Simulation summary

We ran hybrid DFT (HSE06) on orthorhombic Pt<sub>2</sub>Sc<sub>2</sub>Ge<sub>3</sub> [Cmcm] and found that its computed band gap is 0.00 eV.
We ran rVV10 on monoclinic C<sub>16</sub>H<sub>28</sub>CuN<sub>2</sub>O<sub>2</sub> [C2/c] (-2.25% (100) biaxial strain, out-of-plane dimension fixed) and found that its magnetic moment is 0.02 μB per atom.
We ran PET-OMat-S (machine-learned potential) on orthorhombic WNbTa<sub>6</sub>C<sub>4</sub>N<sub>4</sub> [Fmm2] (uniaxially strained by +2% along [010]) and found that its volume is 11.3 Å³ per atom.
We ran DFT-PBEsol on rhombohedral Pb<sub>7</sub>SSe<sub>4</sub>Te<sub>2</sub> [R-3m] (uniaxially strained by -0.8% along [11-20]) and found that its energy relative to the unstrained cell is 0.331 meV/atom and its uniaxial stress, positive in tension is -0.441 GPa.
When rhombohedral GaY<sub>2</sub>Sc<sub>2</sub>N<sub>5</sub> [R-3m] is calculated with DFT (r2SCAN), the volume is 12.3 Å³ per atom.
We ran rVV10 on triclinic C<sub>17</sub>H<sub>22</sub>B<sub>10</sub> [P-1] and found that its lattice constant b is 11.65 Å, its density is 1.258 g/cm³, its mean distance to the nearest neighbour is 1.171 Å, its shortest distance from H to its first shell of neighbours is 1.087 Å and its longest distance from H to its first shell of neighbours is 1.191 Å. Experimentally, it has a = 6.971, b = 11.76, c = 12.98 Å (single crystal, 293 K, single-crystal X-ray diffraction, on the paper's own axes).
When CoCu4Al5 [C2/m] is calculated with hybrid DFT (HSE06), the computed band gap is 0.00 eV.
When RhGe2 [Fm-3m] is calculated with AM05, the density of states within about 0.2 eV of the Fermi level is 0.402 states/eV per atom, the mean Fermi velocity is 7.491 10⁵ m/s, the shear modulus (Hill average) is 20.59 GPa, the Young's modulus (Hill average) is 58.91 GPa, the elastic constant C11 is 165.2 GPa and the elastic constant C12 is 130.6 GPa.
When trigonal FeOsSrO<sub>6</sub> [P-31m] is calculated with DFT (r2SCAN) (remark: not the ground state; doubtful: it includes the strain energy of another functional's geometry), the formation energy is -1.64 eV per atom.
When monoclinic Ti<sub>2</sub>FeSi<sub>2</sub> [C2/m] is calculated with mBEEF, the volume is 13.7 Å³ per atom.
When trigonal V<sub>3</sub>ZrS<sub>5</sub>Te<sub>3</sub> [P3m1] (using the ZrMo<sub>3</sub>S<sub>5</sub>Te<sub>3</sub> cell parameters) is calculated with HSE06+D3(BJ), the computed band gap is 0.00 eV.
We ran r2SCAN+D4 on Mg2Hg3SeSTe3 [C222_1, No. 20] (keeping the Mg2Cd3SeSTe3 lattice) and found that its hole mass (harmonic mean over directions) is 0.237 m_e.
When C6H5FN2 [P-1] (at 4 GPa) is calculated with DFT (LDA) (remark: doubtful), the hole mass (harmonic mean over directions) is 4.052 m_e.
When rhombohedral SnIn<sub>2</sub>MnO<sub>6</sub> [R3] (biaxially strained by -1.5% in the (10-10) plane) is calculated with hybrid DFT (HSE06), the largest spin moment on one atom is 4.576 μB.
When cubic manganese(II) hydride [Fm-3m] is calculated with PBEsol+SOC, the magnetic moment is 0.81 μB per atom.
When tetragonal HfSc<sub>2</sub>BaO<sub>6</sub> [P4/mmm] is calculated with DFT (r2SCAN), the volume is 12.9 Å³ per atom.
We ran DFT-PBEsol on orthorhombic Ag<sub>4</sub>Au<sub>3</sub> [Immm] and found that its formation energy is -0.06 eV per atom.
We ran rMS-RPBEl on triclinic scandium thiophosphate [P-1] (biaxially strained by -1.5% in the (001) plane) and found that its electron effective mass is 1.03 electron masses.
When orthorhombic lead ferrotantalate [Pmm2] is calculated with HSE12s (remark: not the ground state), the magnetic moment is 0.50 μB per atom.
We ran DFT (r2SCAN) on orthorhombic ordered In<sub>0.8</sub>Al<sub>0.2</sub>As<sub>0.4</sub>Sb<sub>0.6</sub> [Imm2] and found that its formation energy is -0.29 eV per atom.
When orthorhombic PtFe<sub>3</sub>Zr<sub>8</sub> [C222] is calculated with OFR2, the density of states within about 0.4 eV of the Fermi level is 1.062 states/eV per atom.
We ran DFT-PBEsol on rhombohedral NdCsO<sub>2</sub> [R-3m] and found that its formation energy is -2.61 eV per atom.
When hexagonal AlNb<sub>2</sub>N [P6<sub>3</sub>/mmc] (+2.4% (10-10) biaxial strain, out-of-plane dimension fixed) is calculated with hybrid DFT (HSE06), the density of states within about 0.2 eV of the Fermi level is 0.234 states/eV per atom, the energy relative to the unstrained cell is 23.63 meV/atom and the mean in-plane stress, positive in tension is 10.78 GPa.
We ran DFT-PBEsol on orthorhombic AlCa<sub>3</sub>N<sub>3</sub> [Cmcm] (remark: doubtful: the gap is so narrow that the bands may be inverted) and found that its hole mass (harmonic mean over directions) is 0.926 m_e.